Relaxed structures from a DFT study of Co on Y's site in Y3Al5O12 (Ia-3d)

They can include metastable forms and reference structures, such as a clean host or a free molecule. Learned potentials proposed many of the starting structures, and made any amorphous part.

A periodic cell (Al20CoO48Y11, charge -2, atomic moments summing to 2 μB), relaxed in r2SCAN with forces of up to 0.16 eV/Å left:
80
Lattice="6.0052 6.0052 -6.0052 6.0052 6.0052 6.0052 6.0052 -6.0052 -6.0052" pbc="T T T"
O 11.633 0.625 -10.263
Al 9.007 -2.993 -9.003
Al 10.582 -0.008 -8.993
O 13.259 2.529 -8.583
O 9.403 1.218 -8.434
Al 12.007 3.031 -7.493
O 8.422 3.346 -7.239
O 7.808 -0.355 -6.628
O 6.601 -4.218 -6.421
O 11.393 1.81 -6.375
O 12.6 4.24 -6.346
Al 9.026 -1.489 -6.021
Y 9.021 1.5 -6.011
Al 9.013 4.494 -6.03
Y 15.017 4.518 -5.999
O 6.607 1.786 -5.669
O 7.761 5.583 -5.529
O 10.227 -0.36 -5.389
O 13.802 6.384 -5.394
O 8.415 -2.583 -4.786
O 14.414 2.671 -4.785
O 9.628 3.377 -4.809
Y 6.058 -3.041 -4.49
Al 6.003 2.988 -4.515
Y 11.999 3.012 -4.499
O 6.391 -0.575 -4.217
O 12.35 0.632 -4.197
O 11.618 5.435 -4.217
O 8.671 1.198 -3.631
O 15.397 4.806 -3.6
O 9.387 7.263 -3.624
Co 7.507 6.545 -3.539
O 4.769 2.401 -3.385
O 7.226 3.438 -3.389
O 13.223 8.4 -3.378
Al 9.009 -2.987 -2.988
Y 4.501 0.01 -3.009
Al 7.521 0.016 -3.002
Y 10.511 0.014 -3.013
Al 8.984 3.043 -3.007
Al 10.439 5.993 -2.991
Y 13.512 6.019 -3.012
O 4.795 -2.388 -2.637
O 10.794 2.39 -2.638
O 13.212 3.63 -2.642
O 8.662 -1.187 -2.376
O 2.617 1.22 -2.422
O 9.442 4.73 -2.348
O 6.376 0.591 -1.791
O 11.628 6.607 -1.799
O 5.574 5.355 -1.724
Al 11.994 3.022 -1.509
Y 6.029 3.094 -1.537
Y 12.01 9.006 -1.51
O 8.394 2.613 -1.212
O 3.568 3.352 -1.215
O 9.633 8.651 -1.198
O 4.216 -0.364 -0.612
O 10.222 0.375 -0.599
O 7.789 6.397 -0.433
O 11.447 4.222 -0.346
Y 8.988 4.545 -0.087
Al 5.989 0.026 0.001
Y 2.952 1.486 0.043
Al 9.014 1.516 0.009
Al 6.032 6.013 -0.037
Al 12.013 6.005 -0.005
Al 9.012 7.522 0.019
O 5.408 1.804 0.343
O 6.621 4.218 0.393
O 11.387 10.21 0.361
O 10.248 6.393 0.606
O 9.607 2.662 1.203
Al 6.001 2.997 1.49
O 8.638 4.796 2.414
O 4.793 3.605 2.631
Al 9.025 3.006 2.98
Al 7.495 6.008 2.991
O 6.353 5.382 4.193
Al 6.006 5.994 5.992

A periodic cell (Al20CoO48Y11, charge -2, atomic moments summing to 2 μB), relaxed in r2SCAN with forces of up to 0.24 eV/Å left:
80
Lattice="6.0052 6.0052 -6.0052 6.0052 6.0052 6.0052 6.0052 -6.0052 -6.0052" pbc="T T T"
O 11.66 0.615 -10.241
Al 10.576 0.02 -9.007
O 13.248 2.579 -8.63
O 9.393 1.224 -8.424
Al 12.025 3.033 -7.503
O 8.417 3.354 -7.233
O 7.808 -0.362 -6.633
O 6.631 -4.209 -6.388
O 11.404 1.819 -6.375
O 12.621 4.238 -6.348
Al 9.027 -1.493 -6.025
Y 9.028 1.5 -6.02
Al 9.03 4.5 -6.031
Y 15.031 4.527 -6.01
Al 6.047 6.003 -5.973
O 6.604 1.773 -5.688
O 7.809 5.615 -5.515
O 10.235 -0.358 -5.411
O 13.814 6.385 -5.396
O 8.405 -2.589 -4.803
O 14.437 2.687 -4.78
O 9.65 3.367 -4.818
Y 6.041 -3.063 -4.472
Al 5.996 2.968 -4.54
Y 12.016 3.019 -4.5
O 6.394 -0.584 -4.225
O 12.353 0.64 -4.184
O 11.624 5.423 -4.216
O 9.476 7.327 -3.683
O 8.684 1.194 -3.634
O 15.407 4.811 -3.587
O 7.263 3.423 -3.452
O 4.79 2.408 -3.383
O 13.22 8.398 -3.378
Y 4.512 0.005 -3.01
Al 7.532 0 -3.011
Y 10.524 0.002 -2.996
Al 3.02 3.017 -2.99
Al 9.023 3.005 -3.022
Co 7.322 5.475 -3.015
Al 10.419 6.029 -3.023
Y 13.505 6.013 -3.006
Al 9 8.99 -3.006
O 4.783 -2.386 -2.627
O 10.803 2.423 -2.628
O 13.23 3.623 -2.633
O 8.683 -1.182 -2.375
O 2.641 1.225 -2.423
O 9.329 4.784 -2.419
O 6.395 0.59 -1.802
O 11.615 6.582 -1.802
O 5.614 5.397 -1.736
Al 12.02 3.017 -1.493
Y 6.054 3.089 -1.539
Y 12.008 9.011 -1.524
O 8.416 2.615 -1.227
O 3.605 3.36 -1.214
O 9.64 8.651 -1.202
O 4.244 -0.368 -0.618
O 10.242 0.385 -0.593
O 11.422 4.218 -0.359
O 7.787 6.426 -0.413
Y 8.968 4.558 -0.092
Al 6.013 0.022 -0.008
Al 9.026 1.518 0.007
Al 6.035 6.034 -0.01
Al 12.007 5.992 -0.015
Al 9.027 7.533 0.026
Y 3.004 1.483 0.078
O 5.446 1.81 0.321
O 6.627 4.229 0.39
O 11.404 10.21 0.357
O 10.249 6.392 0.61
O 9.602 2.667 1.206
Al 6.001 3.005 1.488
O 8.635 4.8 2.412
O 4.81 3.648 2.627
Al 9.017 3.015 2.984
Al 7.507 6.018 3.002
O 6.37 5.396 4.208

A periodic cell (Al20CoO48Y11, charge -1, atomic moments summing to 3 μB), relaxed in r2SCAN with forces of up to 0.16 eV/Å left:
80
Lattice="6.0052 6.0052 -6.0052 6.0052 6.0052 6.0052 6.0052 -6.0052 -6.0052" pbc="T T T"
O 11.704 0.643 -10.221
Al 9.017 -2.981 -9.012
Al 10.589 0.013 -9.008
Al 14.997 2.989 -9.008
O 13.237 2.427 -8.633
O 9.407 1.219 -8.419
Al 12.02 3.005 -7.51
O 8.408 3.373 -7.226
O 7.795 -0.356 -6.628
O 6.614 -4.205 -6.396
O 11.397 1.802 -6.38
O 12.612 4.228 -6.372
Al 9.01 -1.491 -6.021
Y 9.02 1.511 -6.014
Al 9.001 4.511 -6.004
Y 15.02 4.522 -6.009
Al 6.023 6.009 -5.988
O 6.6 1.789 -5.672
O 10.236 -0.365 -5.432
O 7.784 5.635 -5.426
O 13.795 6.386 -5.402
O 8.401 -2.608 -4.799
O 14.42 2.672 -4.788
O 9.623 3.381 -4.8
Y 6.023 -3.018 -4.499
Al 5.999 2.996 -4.526
Y 12.001 3.015 -4.51
O 6.383 -0.586 -4.231
O 12.36 0.626 -4.206
O 11.614 5.42 -4.218
O 8.66 1.207 -3.626
O 15.414 4.82 -3.601
O 9.316 7.222 -3.642
O 4.779 2.404 -3.388
O 7.224 3.511 -3.41
O 13.231 8.408 -3.379
Co 7.507 6.136 -3.132
Al 3.017 -2.992 -3.014
Y 4.506 0.012 -3.011
Al 7.513 0.01 -3.012
Y 10.509 0.012 -3.012
Al 8.979 3.044 -3.017
Al 10.432 6.01 -3.012
Y 13.514 6.018 -3.012
O 4.798 -2.387 -2.635
O 10.785 2.434 -2.634
O 13.225 3.628 -2.644
O 8.647 -1.205 -2.399
O 2.627 1.231 -2.413
O 9.298 4.821 -2.393
O 6.379 0.599 -1.794
O 5.717 5.399 -1.814
O 11.612 6.607 -1.814
Al 12.01 3.023 -1.508
Y 6.034 3.061 -1.538
Y 12.005 9.015 -1.516
O 8.4 2.632 -1.219
O 3.606 3.383 -1.226
O 9.622 8.652 -1.215
O 4.212 -0.363 -0.612
O 10.232 0.387 -0.589
O 7.791 6.416 -0.504
O 11.409 4.232 -0.376
Y 8.981 4.544 -0.055
Al 5.994 0.015 -0.007
Y 2.987 1.502 0.019
Al 9.009 1.519 0.003
Al 6.036 6.023 -0.037
Al 12.004 6.013 -0.018
Al 9.017 7.532 0.01
O 5.401 1.799 0.353
O 6.615 4.225 0.375
O 11.398 10.226 0.358
O 10.236 6.393 0.602
O 9.614 2.654 1.207
Al 6.006 3.003 1.488
O 8.637 4.801 2.408
O 4.783 3.595 2.62
Al 7.502 6.019 2.997
O 6.368 5.405 4.211

A periodic cell (Al40CoO96Y23, atomic moments summing to 3.9 μB), relaxed in r2SCAN:
160
Lattice="0 0 -12.0104 0 12.0104 0 12.0104 0 0" pbc="T T T"
Y 2.966 1.466 -11.983
Al 9.005 1.496 -11.999
Al 3 4.491 -12.002
Y 9.016 4.5 -12.003
Y 9.019 10.509 -12.007
Al 0.044 11.994 -11.987
Al 5.996 12.007 -12.004
O 0.599 7.782 -11.667
O 5.39 1.776 -11.617
O 6.612 4.213 -11.632
O 11.396 10.214 -11.649
O 1.793 11.62 -11.525
O 7.786 0.36 -11.392
O 4.22 5.624 -11.404
O 10.22 6.376 -11.41
O 9.622 2.621 -10.785
O 2.382 3.371 -10.777
O 8.404 8.646 -10.797
O 3.602 9.376 -10.802
Y 0.025 2.972 -10.503
Al 6.012 2.994 -10.501
Y 5.991 9.017 -10.513
Al 11.997 8.989 -10.528
O 11.779 0.625 -10.189
O 0.369 5.404 -10.226
O 6.366 6.617 -10.214
O 5.593 11.408 -10.203
O 3.255 1.205 -9.574
O 8.645 4.793 -9.607
O 2.655 7.199 -9.619
O 9.428 10.815 -9.605
O 7.232 2.393 -9.366
O 4.783 3.584 -9.375
O 10.78 8.391 -9.389
O 1.2 9.491 -9.395
Al 4.431 0.015 -9.011
Y 7.511 0.002 -9.004
Al 10.596 0.021 -9.031
Al 2.993 2.996 -8.992
Al 9.026 2.999 -9.004
Al 1.502 6.005 -9.015
Y 4.499 6 -9.012
Al 7.51 6.01 -9.005
Y 10.514 6.011 -9.014
Al 2.946 9.022 -9.038
Al 9.019 9.017 -9.015
Co 1.534 0.2 -8.697
O 1.219 2.345 -8.572
O 10.814 3.61 -8.639
O 4.76 8.485 -8.641
O 7.229 9.626 -8.647
O 9.42 1.207 -8.407
O 2.619 4.777 -8.401
O 8.637 7.228 -8.397
O 3.161 10.915 -8.42
O 5.596 0.601 -7.802
O 6.372 5.4 -7.797
O 0.378 6.616 -7.796
O 11.811 11.503 -7.837
Y 6.008 3.008 -7.503
Al 11.997 3.004 -7.483
Y 0.03 9.021 -7.542
Al 6.003 9.032 -7.515
O 3.624 2.654 -7.21
O 8.415 3.372 -7.22
O 2.407 8.658 -7.221
O 9.635 9.406 -7.234
O 1.785 0.433 -6.615
O 10.227 5.641 -6.615
O 4.219 6.384 -6.624
O 7.779 11.653 -6.615
O 0.606 4.224 -6.368
O 6.601 7.809 -6.388
O 5.373 10.242 -6.392
O 11.391 1.802 -6.348
Al 0.006 0.025 -5.995
Al 5.987 0.009 -6.009
Al 3.025 1.535 -5.992
Y 9.005 1.509 -6.004
Y 3.004 4.521 -5.998
Al 9.009 4.513 -6.006
Al 0.003 6.017 -6.01
Al 6.007 6.015 -6.01
Al 3.009 7.518 -6.014
Y 9.016 7.518 -6.015
Y 2.976 10.522 -5.998
Al 9.001 10.52 -6.019
O 11.41 7.803 -5.653
O 6.596 1.794 -5.638
O 5.403 4.228 -5.632
O 0.607 10.243 -5.65
O 4.203 0.374 -5.392
O 7.794 5.649 -5.41
O 1.793 6.386 -5.405
O 10.233 11.646 -5.441
O 2.395 2.651 -4.785
O 9.605 3.383 -4.785
O 3.608 8.65 -4.797
O 8.401 9.388 -4.802
Al 6.001 3.01 -4.498
Y 12.004 3.019 -4.49
Y 6.001 9.017 -4.511
Al 12.007 9.019 -4.521
O 0.377 0.61 -4.221
O 11.642 5.409 -4.223
O 5.634 6.615 -4.223
O 6.367 11.411 -4.219
O 8.639 1.218 -3.615
O 3.369 4.791 -3.605
O 9.377 7.227 -3.616
O 2.628 10.795 -3.611
O 4.785 2.401 -3.37
O 7.215 3.609 -3.363
O 1.21 8.409 -3.389
O 10.791 9.62 -3.387
Y 4.5 0.003 -2.988
Al 7.504 0.006 -3.006
Y 10.511 0.006 -2.999
Al 2.997 3.003 -2.992
Al 9.001 3.007 -2.998
Y 1.5 6.01 -3.002
Al 4.505 6.004 -3.006
Y 7.506 6.013 -3.006
Al 10.506 6.01 -3.009
Al 3.002 9.004 -3.008
Al 9.008 9.015 -3.01
Al 1.498 12.008 -2.995
O 10.788 2.399 -2.63
O 1.208 3.616 -2.63
O 7.221 8.412 -2.64
O 4.791 9.614 -2.639
O 2.628 1.215 -2.401
O 9.374 4.795 -2.397
O 3.37 7.217 -2.408
O 8.644 10.806 -2.399
O 6.379 0.612 -1.784
O 5.636 5.398 -1.789
O 11.642 6.604 -1.795
O 0.346 11.395 -1.807
Y 5.991 2.995 -1.49
Al 12.004 3.006 -1.498
Y 0 9.01 -1.514
Al 6.004 9.01 -1.504
O 8.404 2.628 -1.206
O 3.6 3.359 -1.206
O 9.609 8.639 -1.222
O 2.405 9.354 -1.231
O 10.237 0.37 -0.565
O 1.79 5.626 -0.605
O 7.79 6.371 -0.601
O 4.234 11.632 -0.615
O 0.607 1.793 -0.38
O 11.401 4.213 -0.36
O 5.4 7.791 -0.373
O 6.607 10.223 -0.365
Al 6.004 6.002 0
Al 12.009 5.999 -0.005
Y 3.001 7.497 -0.003
Al 9.005 7.509 -0.003
Al 3.009 10.497 -0.022

A periodic cell (Al40CoO96Y23, charge +2, atomic moments summing to 3.8 μB), relaxed in r2SCAN:
160
Lattice="0 0 -12.0104 0 12.0104 0 12.0104 0 0" pbc="T T T"
Al 9.005 1.496 -11.98
Al 3.004 4.473 -11.987
Y 9.001 4.502 -12.001
Al 6.006 5.991 -12.007
Al 5.981 12.002 -12.006
O 5.34 1.763 -11.601
O 6.607 4.197 -11.628
O 0.607 7.788 -11.65
O 11.43 10.247 -11.635
O 1.788 11.605 -11.598
O 7.771 0.365 -11.39
O 4.222 5.606 -11.385
O 10.227 6.373 -11.397
O 9.65 2.606 -10.764
O 2.403 3.321 -10.758
O 8.427 8.65 -10.79
O 3.624 9.358 -10.802
Al 6.001 2.978 -10.504
Y 0.02 3.068 -10.503
Al 0.013 9.015 -10.533
Y 6.007 8.995 -10.52
O 0.374 5.393 -10.214
O 6.373 6.614 -10.216
O 5.554 11.434 -10.208
O 11.948 0.658 -9.956
O 8.637 4.795 -9.611
O 2.645 7.197 -9.617
O 9.43 10.831 -9.616
O 3.01 1.067 -9.379
O 7.226 2.394 -9.367
O 4.761 3.527 -9.371
O 10.823 8.422 -9.378
O 1.27 9.503 -9.386
Y 7.477 0.01 -9.014
Al 10.536 0.028 -8.998
Al 2.986 3.047 -8.966
Al 9.004 3.014 -8.999
Al 1.496 6.011 -8.998
Y 4.514 5.989 -9.006
Al 7.511 6.015 -9.004
Y 10.502 6.026 -9.009
Al 3.013 8.954 -9.023
Al 9.028 9.027 -9.012
Al 4.404 11.987 -8.985
O 7.231 9.635 -8.651
Co 1.252 0.527 -8.616
O 10.783 3.641 -8.638
O 4.797 8.4 -8.637
O 1.195 2.502 -8.513
O 9.399 1.22 -8.397
O 2.624 4.798 -8.392
O 8.643 7.241 -8.401
O 3.413 10.671 -8.325
O 5.564 0.613 -7.806
O 6.373 5.394 -7.797
O 0.367 6.62 -7.787
O 11.783 11.519 -7.82
Y 6.011 3.016 -7.496
Y 0.051 8.97 -7.517
Al 6.02 9.012 -7.515
Al 11.924 3.087 -7.438
O 3.612 2.665 -7.214
O 8.403 3.376 -7.209
O 2.394 8.604 -7.207
O 9.65 9.424 -7.239
O 1.784 0.449 -6.787
O 10.221 5.645 -6.6
O 4.224 6.368 -6.611
O 7.762 11.654 -6.625
O 11.393 1.805 -6.358
O 6.614 7.802 -6.377
O 5.372 10.232 -6.403
O 0.59 4.254 -6.332
Al 5.974 0.006 -6.016
Al 11.97 0.03 -5.965
Al 3.026 1.538 -6.014
Y 8.969 1.52 -5.99
Y 3.002 4.52 -5.969
Al 9.003 4.517 -5.991
Al 6.005 6.008 -5.997
Al 12.005 6.025 -5.981
Al 3.013 7.49 -5.991
Y 9.011 7.517 -6.004
Y 2.974 10.467 -5.975
Al 8.981 10.52 -6.024
O 0.601 10.267 -5.661
O 6.574 1.784 -5.64
O 5.397 4.22 -5.625
O 11.415 7.814 -5.645
O 4.156 0.345 -5.416
O 7.788 5.649 -5.397
O 1.791 6.375 -5.38
O 10.215 11.653 -5.448
O 2.378 2.621 -4.793
O 9.605 3.378 -4.777
O 3.616 8.64 -4.794
O 8.396 9.393 -4.8
Al 5.99 3 -4.491
Y 11.993 3.029 -4.472
Y 6.006 9.004 -4.497
Al 12.007 9.031 -4.513
O 0.395 0.604 -4.256
O 11.634 5.411 -4.202
O 5.63 6.61 -4.212
O 6.351 11.411 -4.226
O 8.625 1.211 -3.621
O 3.363 4.771 -3.6
O 9.374 7.226 -3.608
O 2.629 10.783 -3.619
O 4.771 2.382 -3.37
O 7.21 3.593 -3.358
O 1.208 8.41 -3.39
O 10.784 9.629 -3.39
Al 7.489 0.003 -3.003
Al 2.991 2.991 -2.991
Al 8.994 3 -2.988
Y 1.497 5.998 -2.989
Al 4.503 5.987 -2.998
Y 7.501 6.002 -2.995
Al 10.5 6.011 -2.989
Al 3.004 8.989 -3
Al 9.006 9.009 -3.005
Al 1.502 11.998 -3.023
Y 4.496 11.998 -2.986
Y 10.487 12.007 -3.02
O 10.784 2.369 -2.623
O 1.199 3.591 -2.618
O 7.223 8.412 -2.635
O 4.788 9.604 -2.633
O 2.61 1.203 -2.388
O 9.375 4.785 -2.386
O 3.365 7.201 -2.406
O 8.639 10.813 -2.388
O 0.331 11.396 -1.854
O 6.367 0.609 -1.78
O 5.631 5.382 -1.779
O 11.643 6.61 -1.778
Y 5.988 2.989 -1.489
Al 11.989 2.987 -1.487
Y 0.002 8.99 -1.518
Al 6.002 9.001 -1.498
O 8.409 2.618 -1.195
O 3.588 3.345 -1.202
O 9.62 8.644 -1.216
O 2.404 9.337 -1.234
O 1.789 5.609 -0.583
O 7.794 6.37 -0.594
O 4.226 11.625 -0.626
O 10.265 0.369 -0.492
O 11.402 4.213 -0.356
O 5.4 7.776 -0.372
O 6.603 10.217 -0.355
O 0.567 1.776 -0.332
Al 0.073 11.96 -0.09
Y 2.946 1.451 -0.029
Al 0 6.01 0.001
Y 3.011 7.48 -0.013
Al 9.015 7.506 0
Al 3.023 10.471 -0.031
Y 9.006 10.508 -0.001

A periodic cell (Al40CoO96Y23, charge -2, atomic moments summing to 2 μB), relaxed in r2SCAN:
160
Lattice="0 0 -12.0104 0 12.0104 0 12.0104 0 0" pbc="T T T"
Al 9.016 1.494 -12.008
Y 9.018 4.497 -12.001
Al 0.001 5.988 -12.009
Y 2.998 7.497 -12.005
Y 9.027 10.513 -11.996
Al 0.02 12.001 -11.982
Al 6.001 12.004 -12
Y 2.964 1.455 -11.934
O 0.593 7.771 -11.682
O 11.384 10.2 -11.65
O 5.419 1.782 -11.638
O 6.613 4.211 -11.638
O 1.778 11.617 -11.569
O 7.798 0.361 -11.401
O 4.227 5.622 -11.424
O 10.216 6.372 -11.409
O 9.581 2.645 -10.797
O 2.391 3.381 -10.788
O 8.399 8.638 -10.797
O 3.631 9.363 -10.817
Y 0.022 2.909 -10.481
Al 6.007 2.995 -10.502
Y 5.992 9.017 -10.506
Al 12.002 8.975 -10.528
O 11.559 0.666 -10.316
O 0.373 5.419 -10.226
O 6.383 6.601 -10.227
O 5.624 11.407 -10.214
O 3.382 1.246 -9.621
O 8.64 4.793 -9.61
O 2.676 7.179 -9.64
O 9.406 10.801 -9.599
O 7.221 2.393 -9.366
O 4.798 3.617 -9.375
O 10.773 8.393 -9.39
O 1.227 9.409 -9.413
Al 10.611 0.006 -9.017
Al 2.99 2.983 -8.996
Al 9.016 2.994 -9.006
Al 1.514 6.002 -9.011
Y 4.507 5.998 -9.009
Al 7.513 6.006 -9.005
Y 10.526 6.009 -9.009
Al 2.98 9.02 -9.024
Al 9.018 9.018 -9.009
Al 4.435 11.999 -9.002
Y 7.52 12.007 -9.008
Co 1.708 0.243 -8.559
O 1.222 2.496 -8.597
O 10.783 3.61 -8.631
O 4.8 8.38 -8.642
O 7.222 9.615 -8.644
O 9.403 1.207 -8.405
O 2.655 4.801 -8.382
O 8.637 7.222 -8.396
O 3.401 10.73 -8.376
O 5.624 0.596 -7.798
O 6.384 5.403 -7.787
O 0.378 6.587 -7.794
O 11.668 11.404 -7.758
Y 0.049 9.101 -7.555
Y 5.994 2.991 -7.508
Al 12 3.021 -7.49
Al 6.003 9.008 -7.514
O 3.635 2.65 -7.198
O 8.4 3.372 -7.217
O 2.394 8.614 -7.217
O 9.601 9.382 -7.222
O 10.22 5.636 -6.61
O 4.226 6.378 -6.592
O 7.795 11.649 -6.61
O 1.765 0.429 -6.442
O 11.378 1.81 -6.358
O 6.611 7.794 -6.376
O 5.423 10.222 -6.373
O 0.599 4.229 -6.348
Y 2.97 10.541 -6.086
Al 0 0.01 -6.01
Al 6.002 0 -6.013
Al 3.026 1.526 -5.975
Y 9.022 1.5 -6.017
Y 3.001 4.512 -6.008
Al 9.005 4.506 -6.007
Al 0.004 6.021 -6.013
Al 6.011 6.008 -6.005
Al 3.008 7.515 -5.997
Y 9.025 7.516 -6.019
Al 9.01 10.515 -6.01
O 11.406 7.799 -5.658
O 6.615 1.79 -5.636
O 5.413 4.221 -5.628
O 0.613 10.23 -5.614
O 4.237 0.377 -5.397
O 7.796 5.641 -5.398
O 1.795 6.38 -5.389
O 10.217 11.643 -5.389
O 2.415 2.667 -4.771
O 9.602 3.378 -4.787
O 3.614 8.657 -4.796
O 8.402 9.378 -4.795
Y 0.004 2.998 -4.497
Al 6.011 3.001 -4.501
Y 5.996 9.018 -4.512
Al 12.009 9.002 -4.519
O 0.339 0.629 -4.189
O 11.64 5.41 -4.221
O 5.642 6.61 -4.214
O 6.375 11.404 -4.216
O 8.631 1.219 -3.603
O 3.379 4.791 -3.593
O 9.374 7.217 -3.611
O 2.63 10.794 -3.588
O 4.798 2.397 -3.369
O 7.221 3.61 -3.367
O 1.212 8.393 -3.383
O 10.787 9.593 -3.383
Al 7.503 -0.001 -3.002
Y 10.508 0.001 -2.996
Al 3.004 2.998 -2.985
Al 9.005 3.002 -2.999
Y 1.503 6.005 -3.003
Al 4.51 6.004 -3.001
Y 7.509 6.005 -3.003
Al 10.508 6.003 -3.008
Al 3.002 9.011 -3.016
Al 9.006 9.007 -3.007
Al 1.489 12.008 -2.999
Y 4.491 12.006 -2.998
O 10.788 2.42 -2.63
O 1.213 3.619 -2.629
O 7.22 8.398 -2.638
O 4.798 9.61 -2.635
O 2.631 1.213 -2.417
O 9.372 4.794 -2.399
O 3.377 7.218 -2.411
O 8.63 10.787 -2.407
O 6.377 0.605 -1.786
O 5.643 5.396 -1.79
O 11.639 6.591 -1.794
O 0.337 11.376 -1.815
Y 5.996 2.988 -1.491
Al 12.009 3.013 -1.495
Y 0.006 9.015 -1.509
Al 6.011 9.006 -1.502
O 8.403 2.63 -1.213
O 3.612 3.35 -1.207
O 9.604 8.633 -1.22
O 2.409 9.344 -1.23
O 10.209 0.364 -0.645
O 1.793 5.621 -0.614
O 7.793 6.371 -0.608
O 4.239 11.626 -0.608
O 0.617 1.792 -0.401
O 11.399 4.21 -0.353
O 5.41 7.786 -0.374
O 6.617 10.218 -0.369
Al 3.004 4.486 -0.002
Al 6.009 5.999 0
Al 9.004 7.506 0.001
Al 3.004 10.493 -0.018

A periodic cell (Al40CoO96Y23, charge -1, atomic moments summing to 2.9 μB), relaxed in r2SCAN with forces of up to 0.10 eV/Å left:
160
Lattice="0 0 -12.0104 0 12.0104 0 12.0104 0 0" pbc="T T T"
Y 2.967 1.464 -11.96
Al 9.007 1.497 -12.003
Al 3 4.491 -12.008
Y 9.013 4.498 -12.003
Al 6.003 6.003 -12.009
Y 2.999 7.499 -12.002
Y 9.021 10.511 -12.002
Al 0.031 12.001 -11.979
Al 5.995 12.008 -12.003
O 0.595 7.782 -11.668
O 5.401 1.782 -11.631
O 6.61 4.214 -11.635
O 11.392 10.211 -11.646
O 1.784 11.62 -11.537
O 7.787 0.363 -11.399
O 4.22 5.626 -11.411
O 10.217 6.375 -11.408
O 9.608 2.631 -10.792
O 2.383 3.379 -10.784
O 8.401 8.642 -10.796
O 3.616 9.374 -10.806
Y 0.023 2.953 -10.488
Al 6.006 2.996 -10.503
Y 5.99 9.018 -10.509
Al 12.005 8.991 -10.521
O 11.711 0.639 -10.213
O 0.371 5.412 -10.225
O 6.373 6.61 -10.22
O 5.605 11.408 -10.21
O 3.296 1.209 -9.607
O 8.641 4.791 -9.611
O 2.661 7.198 -9.626
O 9.408 10.808 -9.609
O 7.226 2.395 -9.37
O 4.786 3.596 -9.376
O 10.779 8.393 -9.387
O 1.215 9.485 -9.398
Y 7.506 0.001 -9.007
Al 10.591 0.004 -9.018
Al 2.988 2.985 -8.998
Al 9.02 2.995 -9.006
Al 1.508 6.008 -9.012
Y 4.503 6.005 -9.008
Al 7.508 6.005 -9.005
Y 10.517 6.009 -9.01
Al 2.968 9.04 -9.019
Al 9.017 9.016 -9.012
Al 4.423 12.005 -9.007
Co 1.511 0.216 -8.758
O 1.226 2.416 -8.588
O 10.798 3.612 -8.635
O 4.781 8.43 -8.64
O 7.225 9.618 -8.645
O 9.406 1.204 -8.409
O 2.639 4.792 -8.394
O 8.636 7.222 -8.399
O 3.284 10.822 -8.371
O 5.607 0.6 -7.805
O 6.375 5.399 -7.792
O 0.373 6.602 -7.795
O 11.723 11.417 -7.803
Y 5.998 2.995 -7.506
Al 12.003 3.01 -7.492
Al 6.004 9.018 -7.512
Y 0.033 9.058 -7.543
O 3.624 2.645 -7.208
O 8.408 3.37 -7.221
O 2.396 8.63 -7.215
O 9.613 9.389 -7.226
O 1.775 0.418 -6.581
O 10.221 5.639 -6.612
O 4.221 6.378 -6.607
O 7.785 11.648 -6.614
O 11.387 1.8 -6.362
O 0.601 4.225 -6.361
O 6.606 7.798 -6.381
O 5.4 10.228 -6.379
Al 0.011 0.011 -6.019
Al 5.991 0.003 -6.014
Al 3.01 1.518 -5.995
Y 9.012 1.502 -6.014
Y 3.002 4.511 -6.005
Al 9.007 4.507 -6.007
Al 0.002 6.017 -6.011
Al 6.007 6.008 -6.006
Al 3.006 7.513 -6.002
Y 9.017 7.517 -6.015
Y 2.978 10.53 -6.047
Al 9.005 10.516 -6.013
O 11.406 7.8 -5.652
O 6.604 1.788 -5.639
O 5.404 4.221 -5.632
O 0.615 10.233 -5.631
O 4.215 0.374 -5.396
O 7.794 5.642 -5.404
O 1.791 6.379 -5.396
O 10.226 11.643 -5.416
O 2.4 2.65 -4.784
O 9.607 3.377 -4.789
O 3.611 8.65 -4.795
O 8.401 9.383 -4.796
Y 0 3.004 -4.497
Al 6.004 3.002 -4.502
Y 5.998 9.015 -4.511
Al 12.009 9.011 -4.517
O 0.36 0.615 -4.214
O 11.64 5.409 -4.221
O 5.636 6.61 -4.217
O 6.37 11.407 -4.219
O 8.636 1.217 -3.611
O 3.37 4.788 -3.6
O 9.374 7.221 -3.612
O 2.628 10.793 -3.598
O 4.79 2.398 -3.37
O 7.217 3.607 -3.368
O 1.211 8.399 -3.383
O 10.79 9.606 -3.383
Y 4.493 -0.001 -2.998
Al 7.503 0.003 -3.005
Y 10.507 0.001 -3.001
Al 2.998 2.998 -2.992
Al 9.004 3.003 -3.002
Y 1.5 6.006 -3.002
Al 4.504 6.001 -3.003
Y 7.505 6.006 -3.004
Al 10.506 6.007 -3.007
Al 3.002 9.007 -3.01
Al 9.007 9.011 -3.006
Al 1.492 12.007 -2.999
O 10.79 2.405 -2.631
O 1.209 3.615 -2.63
O 7.22 8.405 -2.636
O 4.794 9.61 -2.634
O 2.627 1.213 -2.407
O 9.374 4.793 -2.398
O 3.371 7.215 -2.407
O 8.636 10.798 -2.4
O 6.377 0.61 -1.786
O 5.637 5.398 -1.788
O 11.639 6.601 -1.793
O 0.338 11.39 -1.811
Y 5.994 2.994 -1.492
Al 12.005 3.007 -1.496
Y 0.002 9.017 -1.51
Al 6.007 9.009 -1.5
O 8.405 2.63 -1.211
O 3.603 3.357 -1.208
O 9.608 8.638 -1.219
O 2.406 9.349 -1.226
O 10.227 0.369 -0.588
O 1.789 5.627 -0.608
O 7.79 6.372 -0.603
O 4.234 11.631 -0.614
O 0.606 1.794 -0.381
O 11.399 4.213 -0.357
O 5.403 7.791 -0.37
O 6.611 10.223 -0.365
Al 12.008 5.997 -0.001
Al 9.003 7.509 -0.001
Al 3.006 10.498 -0.018
